Simulation summary

With r2SCAN+rVV10, we obtain for monoclinic InSe [C2/m] a bulk modulus of 31 GPa. Measurements on it find a bulk modulus of 44 GPa (equation-of-state fit).